We ran r2SCAN+rVV10 on the (0001) surface of ZnGaAl2 (space group R3m) and found that its specific surface energy is 0.71 J/m^2.
When the α-SnSe (110) surface (space group Pnma) is calculated with r2SCAN+rVV10, the specific surface energy is 0.41 J/m^2.
We ran r2SCAN+rVV10 on HgW2Se4 (space group P-3m1) and found that its mass density is 9.66 g/cm^3, its energy relative to competing phases is 15 meV/atom and its cohesive energy of the solid is 4.56 eV per atom.
We ran r2SCAN+rVV10 on Sc2SbTe (space group P63/mmc) and found that its ΔEf is -1.29 eV per atom.
In experiments on ZrMo2O8 (C2/c), the volume is 13.00 Å³/atom (diffraction). We ran r2SCAN+rVV10 on ZrMo2O8 (space group P-31c) and found that its volume is 15.3 Å³ per atom.
We ran AMSET without the carriers' screening of phonons (r2SCAN's bands fitted to HSE06's, with spin-orbit coupling) on Cu4SnP10 (space group R3m) (temperature: 600, bands: hse06, carriers: electrons, doping: 19) and found that its μe (AMSET, 600 K) is 350 cm² V⁻¹ s⁻¹, its electron drift mobility along the second-best axis at T = 600 K from AMSET is 321 cm² V⁻¹ s⁻¹, its relative contribution of polar optical phonons to electron scattering in the pure crystal at 600 K is 94 %, its Fröhlich scattering rate for electrons in the pristine material at 600 K is 19.0 per ps, its μe (n = 10¹⁹ cm⁻³, 600 K, AMSET) is 237 cm² V⁻¹ s⁻¹ and its n-type electrical conductivity from AMSET at a carrier density of 10¹⁹ cm⁻³ and T = 600 K is 380 S/cm.
We ran HSE06 on LiCuTe (space group F-43m) and found that its calculated smallest direct band-gap energy Eg,dir is 2.09 eV.
When half-Heusler TiNiSn is calculated with derived from AMSET without the carriers' screening of phonons (r2SCAN's bands fitted to HSE06's, with spin-orbit coupling), and from the phonons' Boltzmann equation (r2SCAN), the peak n-type ZT at 600 K with the lattice thermal conductivity scaled from 300 K is 0.39.
We ran r2SCAN with the gap of HSE06, with independent particles on BaBe3O4 (space group P-62c) and found that its largest principal static electronic refractive index n(0) is 1.76 and its E0 (Wemple-DiDomenico model) is 12.4 eV.
When MnZnAl3Sb3Te2 (space group R3m) is calculated with r2SCAN+rVV10, the magnetization M is 0.00 μ_B/atom.
We ran r2SCAN on Tb2Sc3S7 (space group C2/m) and found that its lowest plasma frequency ωp along any direction is 0.78 eV, its maximum directional plasma frequency ωp,max is 3.21 eV, its rms electron velocity at the Fermi level is 5.36 10⁵ m/s, its resistivity–MFP product is 61.4 10⁻¹⁶ Ω m², its minimum ρλ over the transport axes is 26.9 10⁻¹⁶ Ω m² and its product of bulk resistivity and mean free path along the least favourable axis is 409.2 10⁻¹⁶ Ω m².
We ran r2SCAN on Mo8Si15 (space group I4/mmm) and found that its magnetization M is 0.00 μ_B/atom.
When ZrCoGe (space group Pnma) is calculated with r2SCAN, the magnetization M is 0.00 μ_B/atom.
We ran r2SCAN on Ca4Bi6O13 (space group Amm2) and found that its mass density is 7.18 g/cm^3, its energy relative to competing phases is 4 meV/atom and its cohesive energy of the solid is 4.55 eV per atom.
We ran r2SCAN on Ti4V5MnFe14Si8 (space group F-43m) and found that its mass density is 6.93 g/cm^3, its energy relative to competing phases is 51 meV/atom, its cohesive energy of the solid is 5.04 eV per atom and its D(EF) is 0.21 per eV per atom.
We ran r2SCAN on Sc2PdB3C3Bi (space group P3) and found that its r2SCAN BTE mean free path Λ50 at 50% thermal conductivity accumulation at 300 K is 26.8 nm and its proportion of heat-carrying phonon scattering due to four-phonon interactions in an r2SCAN BTE calculation at 300 K is 6.9 %.